First-principles data

crystal & space group & system & experimental value & theory & remark & result \\
\hline
ordered Ge$_{0.75}$Sn$_{0.25}$ & P2$_1$/m, monoclinic & (001) in-plane biaxial strain of -0.8% & - & LDA & - & density of electronic states g(E) within roughly 0.2 eV on either side of the Fermi level 0.106 states/eV per atom; E(ε) − E(0) 1.336 meV atom⁻¹; avg. in-plane stress (+ = tension) -1.095 GPa \\
Al$_2$LaO$_6$Y & R32, rhombohedral & (0001) in-plane biaxial strain of -2.4% & - & PBE & - & theoretical smallest direct gap 4.490 eV \\
CoFeNi$_2$ & P4mm, tetragonal & -1% uniaxial strain parallel to [001] & - & PBE & - & ⟨ε$_⊥$⟩ 0.352 % \\
GeFe2O4 & Fd-3m & - & ordered moment 3 μB (for Fe, give or take 0.1, in a non-coplanar order with six propagation vectors, by neutron diffraction, on a single crystal) & HSE06 & - & maximum atom-resolved spin moment 3.494 Bohr magnetons \\
ordered Hf$_{0.75}$Ti$_{0.25}$Si$_2$ & C222, orthorhombic & (001) in-plane biaxial strain of +1% & - & PBE & - & theoretical E$_g$ 0.00 eV \\
AgCuSn$_2$ & Pmm2, orthorhombic & lattice parameters set to AgCuAl$_2$ values & - & LDA (VWN) & - & density of electronic states g(E) within roughly 0.2 eV on either side of the Fermi level 0.329 states/eV per atom; mean magnitude of the group velocity on the Fermi surface 10.52 10⁵ m/s \\
molybdenum diarsenide (MoAs$_2$) & C2/m, monoclinic & - & band gap 0 eV (a metal, no gap) & PBE & - & theoretical E$_g$ 0.00 eV \\
KCu2TaSe4 & Ama2 & - & a = 7.662, b = 18.829, c = 5.66 Å (diffraction, on the paper's own axes) & r2SCAN & - & cell length a 7.747 Å; unit cell dimension b 19.12 Å; c 5.678 Å; volumetric mass density 5.237 g cm⁻³; mean distance to the closest neighbouring atom 2.553 Å; minimum first-shell distance around K 3.454 Å \\
CrN$_2$W & P$\bar{3}$m1, trigonal & -1% uniaxial strain parallel to [0001] & - & PBE & doubtful & cell volume per atom 9.2 A^3/atom \\
FeSTe & P2$_1$/c, monoclinic & +2% uniaxial strain parallel to [010] & - & PBE & - & cell volume per atom 17.6 A^3/atom \\
aluminium nitride (AlN) & - & +1% uniaxial strain parallel to [11$\bar{2}$0] & unstrained AlN (P63mc): volume 10.43 Å³/atom (diffraction) & LDA & - & cell volume per atom 10.3 A^3/atom \\
ordered CdS$_{0.25}$Se$_{0.5}$Te$_{0.25}$ & Cm, monoclinic & -2% uniaxial strain parallel to [010] & - & PET-MAD-S 1.6 (machine-learned potential) & - & cell volume per atom 29.2 A^3/atom \\